Simulation summary

When cubic CdCoNiPb (F$\bar{4}$3m) is calculated with hybrid DFT (HSE06), the V/N is 16.9 A^3/atom.

When Ba2CdTeO6 (R-3) (+2.4% biaxial strain in the (0001) plane) is calculated with DFT (r2SCAN), the V/N is 15.1 A^3/atom.

We ran DFT-PBEsol on rhombohedral In$_{3}$Al$_{2}$PSb$_{4}$ (R3m) (+3% biaxial strain in the (0001) plane) and found that its V/N is 31.7 A^3/atom.

We ran DFT (r2SCAN) on tetragonal Ga$_{2}$PBi (I$\bar{4}$2d) and found that its V/N is 25.3 A^3/atom.

We ran BEEF-vdW on trigonal BaCd$_{2}$N$_{2}$ (P$\bar{3}$m1) and found that its V/N is 18.8 A^3/atom.

When cubic ordered Nb$_{3}$Te$_{0.5}$Se$_{0.5}$ (Pm$\bar{3}$) is calculated with HSE12s+SOC, the V/N is 17.3 A^3/atom.

We ran DFT (r2SCAN) on orthorhombic K$_{3}$HF$_{2}$ (Immm) and found that its V/N is 19.7 A^3/atom.

We ran PET-OMat-S (machine-learned potential) on rhombohedral Ag$_{6}$Au$_{2}$Te$_{3}$Se (R3) and found that its V/N is 25.3 A^3/atom.

When orthorhombic SrCdCu$_{4}$O$_{6}$ (Pmm2) is calculated with MACE-MPA-0 (machine-learned potential), the V/N is 13.1 A^3/atom.

We ran MS-PBEl on cubic HfPdNiAl (F$\bar{4}$3m) and found that its V/N is 15.1 A^3/atom.

We ran r2SCAN+SOC on tetragonal Li$_{2}$MgGeSe$_{4}$ (I$\bar{4}$) and found that its V/N is 24.4 A^3/atom.

We ran DFT-PBEsol on orthorhombic TaCu$_{2}$ (Immm) and found that its V/N is 13.5 A^3/atom.

When tetragonal SrPd$_{2}$GeP (I4mm) is calculated with DFT (r2SCAN), the V/N is 18.7 A^3/atom.

We ran DFT (r2SCAN) on Y2InAlS6 (R3) and found that its V/N is 22.4 A^3/atom.

We ran DFT (r2SCAN) on monoclinic YSc$_{3}$Hf$_{4}$Ag$_{4}$ (Cm) and found that its V/N is 21.3 A^3/atom.

When GeHf2SiSb2 (P-4m2) is calculated with optB86b-vdW, the V/N is 20.3 A^3/atom.

When β-TaNO is calculated with PET-OMAD-S+D3(BJ) (machine-learned potential), the V/N is 10.4 A^3/atom. In the lab, it shows a volume of 10.66 Å³/atom (diffraction).

We ran DFT-PBEsol on monoclinic Ag$_{2}$HgSnS$_{3}$Te (Cm) and found that its V/N is 25.8 A^3/atom.

We ran optPBE-vdW on tetragonal CaIrCoSi$_{2}$ (I$\bar{4}$m2) and found that its V/N is 16.2 A^3/atom.

When orthorhombic RhPtAl$_{2}$ (Cmmm) is calculated with DFT (r2SCAN), the V/N is 13.8 A^3/atom.

When monoclinic Hf$_{6}$Al$_{3}$CN$_{2}$ (C2/m) is calculated with HISS, the V/N is 15.9 A^3/atom.

We ran HSEsol on Mg2IrPtCu4 (I4/mmm) and found that its V/N is 13.2 A^3/atom.

We ran DFT-PBEsol on Ta5NbTe6 (P-62m) and found that its V/N is 20.9 A^3/atom.

When trigonal CsK$_{2}$I$_{3}$ (P$\bar{3}$m1) is calculated with DFT-PBEsol, the V/N is 46.9 A^3/atom.

We ran DFT-PBEsol on tetragonal CoCuAl (I4mm) (-1.2% uniaxial strain along [110]) and found that its V/N is 11.5 A^3/atom.

We ran DFT-PBEsol on RbLiZnF6 (P312) (+1.5% uniaxial strain along [0001]) and found that its V/N is 15.6 A^3/atom.

We ran DFT (r2SCAN) on trigonal Mg$_{2}$Hg$_{2}$SSe$_{3}$ (P3m1) and found that its V/N is 27.0 A^3/atom.

When trigonal ordered Sn$_{0.25}$Si$_{0.75}$ (P3m1) (-2% uniaxial strain along [0001]) is calculated with MS2, the V/N is 23.1 A^3/atom.

When trigonal Ti$_{2}$Mo$_{2}$SSe$_{7}$ (P3m1) is calculated with r2SCAN+rVV10, the V/N is 21.1 A^3/atom.

We ran PET-OMat-S (machine-learned potential) on ScNiCu (Cmcm) and found that its V/N is 14.8 A^3/atom.

When rhombohedral ScVN$_{2}$ (R$\bar{3}$m) is calculated with PET-MAD-S 1.6 (machine-learned potential), the V/N is 9.7 A^3/atom.

We ran DFT (r2SCAN) on trigonal GaAlAsSb (P3m1) (-1.2% biaxial strain in the (0001) plane) and found that its V/N is 25.3 A^3/atom.